Simulation summary

Crystal  Space group  System  Method  Result  experiment
ordered W0.75Mo0.25Ta2  Immm  -  GGA-PBEsol  lowest zone-centre optic mode frequency (negative when imaginary) 103.3 cm⁻¹  -
Ba2ScSbO6  Fm-3m  +2.25% biaxial strain in the (001) plane, other dimensions held  r²SCANh+SOC  calculated smallest direct gap 4.771 eV  unstrained Ba2ScSbO6 (Fm-3m): band gap = 4.2 eV (powder, diffuse reflectance)
CaAuLi  Imm2  on the lattice of CaAuAg  GGA-PBEsol  calculated bandgap 0.00 eV  unstrained CaAuLi (Pnma): band gap = 0 eV (metallic, no gap)
Cs2HSeI  P2_1/m  -  r²SCAN  average Cs-site bond length (first coordination sphere) 3.659 Å  -